Simulation summary

L12 CrPt₃ [Pm3̄m], ε_biax = +1.5% in the (001) plane, all other strains zero / r2SCAN meta-GGA / net magnetic moment μ: 0.76 Bohr magnetons per atom; vs experiment: unstrained CrPt3 (Cu3Au type, Pm-3m): saturation moment per atom 0.545 μB (0 K, ordered state)
Co₂RhNi₃Mg₆ [Immm], biaxially strained by +2% in the (001) plane / HSE06 hybrid DFT / computed band gap Eg: 0.00 eV
ZrTiSe4Br4 [C2] / MACE-MPA-0+D3(BJ) (machine-learned potential) / K0: 26 GPa
Li₂BiAsO₆ [C2] / HSE06 hybrid DFT / computed band gap Eg: 3.37 eV
Cs₂GeF₂Cl₄ [I4/mmm] / r2SCAN meta-GGA / enthalpy of formation: -2.09 eV/atom
LaIr [P63/mmc] / HSE06 hybrid DFT / DOS within ~0.2 eV of EF: 0.307 states/eV per atom / average electron speed at the Fermi level: 5.268 10⁵ m/s
CaMg₂PAs [P3m1] / DFT (PBEsol) / enthalpy of formation: -0.95 eV/atom
InGe2Te3 [P-3m1] / PET-MAD-S 1.6 (machine-learned potential) / enthalpy of formation: -0.14 eV/atom
ZnPb₄Se₂Te₃ [I4̄m2] / DFT-LDA / average electron effective mass: 0.60 m_e
Ir₃In₂Al [P4/mmm], biaxially strained by +1.2% in the (001) plane / HSE06 hybrid DFT / computed band gap Eg: 0.00 eV
La₂Si₂Te [R3̄m] / DFT (PBEsol) / basal-plane resistivity scaling figure of merit (ρ0λ): 12.90 10⁻¹⁶ Ω m² / ρλ along the c-axis: 168.1 10⁻¹⁶ Ω m² / ν (Hill average): 0.310 / aggregate compressional wave velocity VP: 4.341 km/s / polycrystalline transverse sound velocity: 2.276 km/s / elastic Debye temperature θD: 257.6 K
W₂Nb [Cmmm] / DFT (PBEsol) / room-temperature resistivity: 3.9 μΩ cm
HfIrAuIn [F4̄3m] / DFT (PBEsol) / lowest zone-center optical phonon frequency (negative if imaginary): 58.35 1/cm
ordered Mg₀.₂₅Cd₀.₂₅Hg₀.₅Te [P4̄2m] / r2SCAN meta-GGA / enthalpy of formation: -0.50 eV/atom
ordered MgHf₀.₅Zr₀.₅N₂ [P2/m] / DFT (PBEsol) / K0: 190 GPa
ordered Si₀.₅Sn₀.₅ [P6₃mc], biaxially strained by +1% in the (0001) plane / HSE06 hybrid DFT / lowest zone-center optical phonon frequency (negative if imaginary): 30.99 1/cm
CaAuGe [P6̄m2] / HSE06 hybrid DFT / average volume per atom: 21.4 Å^3/atom; vs experiment: CaAuGe (Pnma): volume 20.76 Å³/atom (diffraction)
ordered MoNi₂Al₁.₅Ga₁.₅ [I4/mmm] / r2SCAN meta-GGA / average volume per atom: 12.9 Å^3/atom
Ca6Mg2C [Fm-3m] / DFT (PBEsol) (remark: doubtful) / DOS within ~0.2 eV of EF: 0.966 states/eV per atom
Ca₄GeS₅ [I4] / PET-MAD-S 1.6 (machine-learned potential) / average volume per atom: 23.0 Å^3/atom
TaW2Mo [Immm], at 4 GPa / PET-OMAD-S (machine-learned potential) (remark: without LO-TO splitting) / highest optical phonon frequency at Γ: 256 1/cm
TaV3N4 [Cmm2], on the lattice of TaNb3N4 / HSE06 hybrid DFT / computed band gap Eg: 0.00 eV
CuGaAl [F-43m] / DFT (PBEsol) / DOS within ~0.2 eV of EF: 0.277 states/eV per atom / average electron speed at the Fermi level: 11.79 10⁵ m/s / arithmetic mean of the Voigt and Reuss shear moduli: 47.53 GPa / Young's modulus E in the Hill approximation: 123.2 GPa / second-order elastic constant C11: 146.7 GPa / second-order elastic constant C12: 77.27 GPa
CsKNa3H5 [Cm] / HSE06 hybrid DFT / computed band gap Eg: 3.54 eV
ordered Ga₀.₅Al₁.₅NAs [Cmm2] / HSE12 / computed band gap Eg: 0.00 eV
CaZnAuAl [Cmc21] / PET-OMat-S (machine-learned potential) / K0: 64 GPa
ordered Rb₀.₅K₀.₅BrF [Cmcm], biaxially strained by -1.5% in the (100) plane / r2SCAN meta-GGA / lowest zone-center optical phonon frequency (negative if imaginary): 43.39 1/cm / one-third of the trace of the high-frequency dielectric tensor: 2.713 / n∞ (orientational average): 1.647
Ca₂NiPd [Immm] / HSE06 hybrid DFT / computed band gap Eg: 0.00 eV
m-HfO₂ / DD-RSH-CAM / computed minimum vertical band gap: 6.849 eV; vs experiment: smallest direct gap 5.61 eV (monoclinic, powder, 300 K, diffuse reflectance)
Ca6HfS8 [Fm-3m] / r2SCAN+D3(BJ) / hole conductivity effective mass (directional harmonic mean): 0.653 m_e
ordered Sc₀.₄Ga₀.₆N [Imm2] / vdW-DF-cx (remark: doubtful: it includes the strain energy of another functional's geometry) / enthalpy of formation: -1.23 eV/atom
Ni₃InSn₂ [P6/mmm] / DFT-LDA / average volume per atom: 16.2 Å^3/atom